First-principles data

TeCl4 (space group C2/c) / r²SCAN+D4 / lattice constant a 16.936 Å / lattice constant b 10.508 Å / lattice constant c 15.135 Å / cell angle β 116.78 degrees
tetragonal CsPb2Br5 / DFT-r2SCAN / lattice constant a 8.531 Å / lattice constant c 15.559 Å [experiment: a = 8.48, c = 15.25 Å (body-centered tetragonal, 300 K)]
niningerite (magnesium monosulfide) / HSE06+D3 / lattice constant a 5.114 Å [experiment: a = 5.19 Å (cF8)]
CsGeB3O7 (space group Pna21, no. 33) / PBE0 / lattice constant a 9.614 Å / lattice constant b 10.101 Å / lattice constant c 7.032 Å [experiment: a = 9.542, b = 9.823, c = 7.009 Å (293 K, diffraction, on the paper's own axes)]
K2FeGe3Se8 (space group P21, no. 4) / optB86b-vdW / lattice constant a 7.407 Å / lattice constant b 12.160 Å / lattice constant c 17.578 Å / cell angle β 96.50 degrees
Ba3Ta2Se9 (space group P21/c, no. 14) / BEEF-vdW / lattice constant a 7.493 Å / lattice constant b 12.701 Å / lattice constant c 17.937 Å / cell angle β 96.99 degrees [experiment: a = 7.358, b = 12.374, c = 17.593 Å (monoclinic Ba3TM2Se9 type, 273 K, single-crystal XRD, on the paper's own axes)]
γ-silver monoiodide / DFT-PBEsol / lattice constant a 6.453 Å [experiment: a = 6.47 Å (cF8)]
half-Heusler MnPtSn (space group F-43m) / BLYP / lattice constant a 6.331 Å [experiment: a = 6.25 Å (cubic half-Heusler, 300 K, powder XRD)]